{"compound": "tetragonal TaOsHgZn", "space_group": "P4mm", "system": "pressure: 8 GPa", "method": "GGA-PBEsol", "volume [Å³/atom]": 15.7}
{"compound": "CSi7", "space_group": "Amm2", "method": "AM05", "density of states within about 0.2 eV of the Fermi level [states/eV per atom]": 0.104}
{"compound": "orthorhombic Na2PtO2", "space_group": "Immm", "system": "+1.2% isotropic strain within the (001) plane", "method": "DFT-LDA", "energy relative to the unstrained cell [meV/atom]": 2.322, "mean in-plane stress, positive in tension [GPa]": 2.391}
{"compound": "monoclinic ordered AlP0.5As0.5", "space_group": "Pm", "system": "-0.8% strain applied along the [010] axis", "method": "GGA-PBE", "longest distance from As to its first shell of neighbours [Å]": 2.479, "mean transverse strain [%]": 0.195}
{"compound": "tetragonal K2MnZnF6", "space_group": "P4/mmm", "method": "r2SCAN meta-GGA", "net magnetic moment [μB/atom]": 0.00}
{"compound": "monoclinic ordered K0.8Na0.2Cl", "space_group": "C2/m", "system": "-1% isotropic strain within the (001) plane", "method": "HSE06@PBE", "calculated band gap [eV]": 6.32}
{"compound": "tetragonal Ruddlesden-Popper Sr3Hf2O7", "system": "+2% strain applied along the [110] axis", "method": "GGA-PBEsol", "volume [Å³/atom]": 14.6}
{"compound": "monoclinic K6Ni2O5", "space_group": "C2/m", "method": "PBE+U", "lattice constant a [Å]": 6.751, "lattice constant b [Å]": 11.63, "lattice constant c [Å]": 6.628, "β of the conventional cell [°]": 90.80}
{"compound": "tetragonal ordered CdSe0.5S0.5", "space_group": "P-4m2", "method": "HSE06 hybrid DFT", "calculated band gap [eV]": 1.81}
{"compound": "In3Al5As8", "space_group": "P3m1", "method": "GGA-PBEsol", "hole mass (harmonic mean over directions) [m_e]": 0.175}
{"compound": "triclinic Li3MnB3O7", "space_group": "P-1", "method": "r2SCAN meta-GGA", "net magnetic moment [μB/atom]": 0.00}
{"compound": "monoclinic B2NP", "space_group": "Cm", "system": "+1.5% isotropic strain within the (001) plane", "method": "GGA-PBEsol", "lattice constant a [Å]": 10.88, "lattice constant b [Å]": 2.917, "lattice constant c [Å]": 6.924, "density [g/cm³]": 3.143, "mean distance to the nearest neighbour [Å]": 1.699, "shortest distance from B to its first shell of neighbours [Å]": 1.544}
{"compound": "γ′-GaNi3", "method": "GGA-PBEsol", "net magnetic moment [μB/atom]": 0.19, "observed": "GaNi3 (Pm-3m): saturation moment per atom = 0.029 μB (doped with 0.1 at.% Fe; printed per Fe atom, magnetization)"}
{"compound": "trigonal ordered Sn0.125Si0.875", "space_group": "P3m1", "method": "GFN1-xTB (tight binding)", "lowest optical phonon at the zone centre (negative if imaginary) [cm⁻¹]": 45.70}
{"compound": "kesterite CZTSe", "system": "-1.5% strain applied along the [001] axis", "method": "GGA-PBE", "lattice constant a [Å]": 5.803, "lattice constant c [Å]": 11.36, "density [g/cm³]": 5.447, "mean distance to the nearest neighbour [Å]": 2.465, "shortest distance from Cu to its first shell of neighbours [Å]": 2.433, "longest distance from Cu to its first shell of neighbours [Å]": 2.439, "observed": "unstrained Cu2ZnSnSe4 (I-4): a = 5.692, c = 11.344 Å (powder X-ray diffraction); unstrained Cu2ZnSnSe4 (tetragonal, I-4): density = 5.68 g/cm³"}
{"compound": "orthorhombic TaPt2Si3", "space_group": "Pmc21", "method": "PET-OMat-S (machine-learned potential)", "volume [Å³/atom]": 15.5}
{"compound": "α-sodium disulfide", "method": "GGA-PBE", "elastic constant C33 [GPa]": 59.28, "elastic constant C44 [GPa]": 7.69, "Poisson's ratio (Hill average)": 0.294, "longitudinal speed of sound in a polycrystal [km/s]": 4.688, "transverse speed of sound in a polycrystal [km/s]": 2.533, "elastic Debye temperature [K]": 296.5}
{"compound": "Sn2Sb2Te5", "space_group": "P-1", "method": "PET-MAD-S 1.6 (machine-learned potential)", "volume [Å³/atom]": 33.8}
{"compound": "antifluorite Rb2S", "space_group": "Fm-3m", "system": "-1% biaxial strain in the (001) plane", "method": "r2SCAN meta-GGA", "lowest optical phonon at the zone centre (negative if imaginary) [cm⁻¹]": 81.39}
{"compound": "germanium phosphide", "system": "isolated sheet", "method": "r²SCAN+D3(BJ)", "electron affinity [eV]": 3.86}
{"compound": "rhombohedral CuGaOSe", "space_group": "R3m", "system": "pressure: 1.5 GPa", "method": "GGA-PBEsol", "change in volume [%]": -1.612}
{"compound": "hexagonal SnMoS4", "space_group": "P-6m2", "system": "-2.4% isotropic strain within the (0001) plane", "method": "r²SCAN+rVV10", "energy relative to the unstrained cell [meV/atom]": 19.60, "mean in-plane stress, positive in tension [GPa]": -6.668}
{"compound": "tetragonal ThRh2Si2", "space_group": "I4/mmm", "system": "+2.4% isotropic strain within the (100) plane", "method": "r2SCAN meta-GGA", "volume [Å³/atom]": 17.5}
{"compound": "WMo2S4TeSe", "system": "isolated sheet, in-plane εxx = εyy = -3%", "method": "LAK", "remark": "doubtful", "ionization energy [eV]": 4.95}